Simulation summary

Ge2TeSe in P21/m, no. 11 | HSE06 with spin-orbit coupling | computed band gap: 0.8 eV
barite-type barium selenate | HSE06+D3 | computed band gap: 6.4 eV
Mg-Pd-Ga compound Mg5Pd2Ga5 in C2/m, no. 12 | DFT-r2SCAN | computed band gap: 0.0 eV
Cu2ZnSiSe2S2 in C2, no. 5 | DFT-HSE06 | computed band gap: 2.5 eV
CaPbTe2 (calcium lead telluride) in I41/amd, no. 141 | DFT-r2SCAN | computed band gap: 1.8 eV
RbCaSb in P4/nmm | G0W0 with spin-orbit coupling | computed band gap: 2.7 eV
KSbP2S6 in P21, no. 4 | DFT-HSE06 | computed band gap: 3.2 eV [experiment: optical gap = 2.9 eV (give or take 0.1, at room temperature, by diffuse reflectance, on a powder)]
LiPbCl3 (lithium lead chloride) in Cmc21, no. 36 | HSE06+D3 | computed band gap: 4.6 eV
Bi3AsTe3S3 in Cm, no. 8 | DFT-HSE06 | computed band gap: 0.6 eV
Fe-Pt compound Fe3Pt13 in Amm2, no. 38 | DFT-r2SCAN | computed band gap: 0.0 eV
CuHg2AlS4 (copper mercury aluminum sulfide) in I-4, no. 82 | DFT-HSE06 | computed band gap: 1.3 eV
manganese antimonate in P321, no. 150 | r2SCAN+U | computed band gap: 1.1 eV [experiment: MnSb2O6 (P321): band gap = 1.78 eV (nanostructure, photoacoustic spectroscopy)]
Ag2HgSnTe4 (silver mercury tin telluride) in I-42m, no. 121 | DFT-HSE06 (remark: without spin-orbit coupling) | computed band gap: 0.2 eV
Sm5Pt2Te2 (samarium platinum telluride) in Cmcm, no. 63 | DFT-HSE06 (remark: 4f levels left out) | computed band gap: 0.0 eV
Bi14WO24 (bismuth tungsten oxide) in P1, no. 1 | r2SCANh | computed band gap: 3.9 eV
DySbO4 in P-1, no. 2 | DFT-HSE06 (remark: 4f levels left out) | computed band gap: 4.3 eV